Calculated properties

Crystal; Space group; Case; experimental value; Method; Remark; Result
tetradymite-type Sb2SeTe2; -; +4.5% [1-100]/[0001] shear strain; unstrained Sb2SeTe2 (R-3m): band gap = 0.34 eV (296 K, optical transmission); r2SCAN+rVV10; doubtful: the gap is so narrow that the bands may be crossed or inverted; calculated minimum direct band gap 0.141 eV
Al2Zn2Se5; P-3m1; -; -; DD-r2SCANH; -; calculated minimum direct band gap 1.833 eV
InAgI4; I-4; at 3 GPa; -; HISS; -; calculated minimum direct band gap 2.889 eV
Al3NP2; P3m1; -3% biaxial strain in the (0001) plane, other dimensions held; -; HSE06; -; "calculated minimum direct band gap 0.800 eV; total energy per atom referenced to zero strain 24.27 meV atom⁻¹; average in-plane stress (tensile positive) -8.247 GPa"
ordered Mg0.8Zn0.2O; R-3m; at 12 GPa; -; AM05; -; calculated minimum direct band gap 3.853 eV
ordered Al0.75Ga0.25O; P1; under uniaxial strain of -2.4% in the [001] direction; -; SCAN+rVV10; -; calculated minimum direct band gap 3.017 eV
Al3P2As; P-4m2; at 1 GPa; -; PBEsol; -; calculated minimum direct band gap 1.266 eV
ordered Rb0.5Li0.5GaS2; I-4; +3% (100) biaxial strain, out-of-plane dimension fixed; -; GLLB-SC; -; calculated minimum direct band gap 4.324 eV
ordered Cd0.5Mg0.5S0.25Se0.75; Amm2; -; -; HSE06; -; calculated minimum direct band gap 2.494 eV
BiCaS2Br; C2/m; (010) biaxial strain, ε = +3%; -; HSE06; -; calculated minimum direct band gap 2.959 eV
PbZrCaSrO6; R3; -; -; evGW0@PBEsol; -; calculated minimum direct band gap 3.960 eV
ordered Ge0.25Sn0.75Te0.75Se0.25; Amm2; -; -; HISS; -; calculated minimum direct band gap 0.356 eV